crystal  symmetry  case  experiment  functional  result
alpha-Mn2O3  No. 61  -  Mn2O3 (ζ, perovskite, P-1): band gap = 0.45 eV (direct)  HSE06 hybrid DFT  calculated smallest direct gap 2.26 eV
wurtz-stannite Cu2ZnSiS4  -  -  -  r2SCAN meta-GGA  heat of formation -0.68 eV atom⁻¹
CsBi3Se5  Pnma  -  -  optB86b-vdW  heat of formation -0.60 eV atom⁻¹
MnV2O4  No. 227  -  ordered moment = 4.2 μB (for Mn, roughly, at 5 K, by neutron diffraction, on a powder), ordered moment = 1.3 μB (for V, roughly, at 5 K, by neutron diffraction, on a powder)  revPBE  μ_spin(Mn) 3.77 Bohr magnetons; μ_spin(V) 1.42 Bohr magnetons
HgIn2Te4  I-42m  on the r2SCAN+rVV10 structure  band gap = 0.9 eV (defect stannite, single crystal, 300 K, direct, E perpendicular to c, electroreflectance)  CAM-B3LYP  calculated smallest direct gap 3.42 eV
delafossite LaCuO2  R-3m  -  volume = 18.10 Å³/atom (diffraction)  HSEsol  volume 17.6 Å^3/atom
LaPd2As2  I4/mmm  -  Debye temperature = 261 K (ThCr2Si2 type, collapsed tetragonal, calorimetric)  HSE06+D3  θ_D 319 K
bixbyite In2O3  Ia-3  -  In2O3 (phase not stated): Young's modulus = 160.03 GPa (film, 298 K, crystallised by plasma bombardment at -800 V bias, on glass, 30 nm indentation depth, nanoindentation)  vdW-DF3-opt2  G_iso 58.3 GPa; Young's modulus (isotropic average) 155 GPa; orientation-averaged Poisson's ratio 0.331; second-order elastic constant C11 230 GPa; second-order elastic constant C12 115 GPa; second-order elastic constant C13 115 GPa
SmAlO3 perovskite  -  -  volume = 10.46 Å³/atom (diffraction)  vdW-DF2  volume 11.2 Å^3/atom
ZrSeS  No. 156  based on the r²SCAN-rVV10 crystal structure  -  LC-ωPBE  calculated smallest direct gap 6.57 eV
cubic BaSnO3  Pm-3m  -  smallest direct gap = 3.1 eV (cubic perovskite, single crystal, optical transmission)  r2SCAN0  calculated smallest direct gap 4.49 eV
B32 LiIn  -  -  -  r2SCAN meta-GGA  heat of formation -0.36 eV atom⁻¹